crystal  space group  case  theory  remark  result  measured
MnCo2Zn3  Cmmm  +0.5% biaxial strain in the (001) plane  PBEsol+DMFT  -  max. long-lived d moment (PM state) 3.130 Bohr magnetons; max. d-shell μ_inst 3.332 Bohr magnetons  -
SrBa₂O₃  Immm  Imm2 configuration  HSE06  -  calculated VBM–CBM gap 3.56 eV  -
Cu₃Mn  Pm3̄m  -  WC  not the ground state  average volume per atom 12.1 Å^3/atom  -
Ba2MgUO6  Fm-3m  +1% biaxial strain in the (111) plane  r2SCAN  -  E(ε) − E(0) 2.109 meV per atom; avg. in-plane stress (+ = tension) 2.256 GPa  -
AlMo₄Ti  C2/m  uniaxially strained by +0.75% along [001]  PBEsol  -  density of states within about 0.2 eV of the Fermi energy 0.828 states/eV per atom; E(ε) − E(0) 0.624 meV per atom; stress along the uniaxial loading direction (positive for tension) 1.856 GPa  -
α-cobalt metal  P6₃/mmc  -  MEAM (force field)  -  modulus of rigidity (Hill average) 84.38 GPa; Young's modulus (Voigt–Reuss–Hill average) 221.3 GPa; elastic constant C11 323.0 GPa; elastic constant C12 140.4 GPa; elastic constant C13 122.8 GPa; elastic constant C33 339.3 GPa  shear modulus 75 GPa, Young's modulus 209 GPa (hexagonal), C11 307.1 GPa (hcp, single crystal, 298 K, adiabatic), C12 165 GPa (hcp), C13 102.7 GPa (single crystal, 300 K), C33 358.1 GPa (hcp, single crystal, 298 K, adiabatic)
Ni9ZnSn2  P4/mmm  -  PBEsol  -  average volume per atom 11.9 Å^3/atom  -
Ti4WN5  I4/mmm  -  MACE-MPA-0 (machine-learned potential)  -  bulk modulus K 270 GPa  -